formula  space group  case  lab value  theory  remark  result
ordered W0.5Mo0.5Se2  -  two-dimensional (2D) nanosheet  -  HSEsol  doubtful: the step to a band edge, which was taken from another method's bands, may not hold here  electron affinity 5.20 eV
Au2Al  P63/mmc, no. 194  -  -  DFT-PBEsol  -  volume 16.3 Å³/atom
B3AlN2P2  P3m1, no. 156  -  -  RPBE  doubtful  electron effective mass m* 0.43 mₑ
Fe4CoPd5  P4/mmm  -  -  DFT-PBEsol  -  mean density of states in a window of roughly ±0.2 eV centred on EF 0.766 states/eV per atom; electron spin polarization in an energy window around EF -62.22 %; max. atomic spin moment ms 2.907 Bohr magnetons
PbSn2C3  P3m1, no. 156  -3% strain applied along the [0001] axis  -  DFT-PBEsol  -  unit cell dimension a 3.626 angstrom; lattice constant c 8.578 angstrom; density 8.172 g/cm^3; avg. NN distance rNN 2.164 angstrom; shortest Pb–neighbor distance in the first coordination shell 2.225 angstrom; maximum first-shell Pb–neighbour separation r_max 2.247 angstrom
HfO2  P42/nmc, no. 137  -  HfO2 (phase not stated): smallest direct gap = 5.9 eV  PW91  -  calculated direct band gap 4.809 eV
NiAl  P213, no. 198  -  NiAl (Pm-3m): volume = 11.96 Å³/atom (diffraction)  PET-OMat-S (machine-learned potential)  -  volume 12.3 Å³/atom
Co2HfGa2  I4/mmm, no. 139  -  -  DFT-PBEsol  -  ΔEf -0.30 eV per atom
cubic perovskite BaNbO3  Pm-3m, no. 221  -  -  DFT-r2SCAN  -  polycrystalline Poisson's ratio ν (Hill average) 0.276; longitudinal wave speed cL in a polycrystal 6.856 km/s; transverse wave speed cT in a polycrystalline solid 3.811 km/s; elastic Debye temperature θD 527.1 K
PbSrHf2O6  P-6m2, no. 187  -  -  SevenNet-l3i5 (machine-learned potential)  -  volume 15.8 Å³/atom
ordered CsSnCl1.5Br1.5  P-4m2, no. 115  -  -  DFT-PBE  -  unit cell dimension a 5.780 angstrom; lattice constant c 11.53 angstrom; density 3.661 g/cm^3; avg. NN distance rNN 3.098 angstrom
In2AsN  P-4m2, no. 115  under biaxial strain of -3% in the (001) plane, other dimensions fixed  -  PET-MAD-S 1.6 (machine-learned potential)  -  strain energy 24.83 meV/atom; average in-plane stress (σxx + σyy)/2 (tensile > 0) -6.596 GPa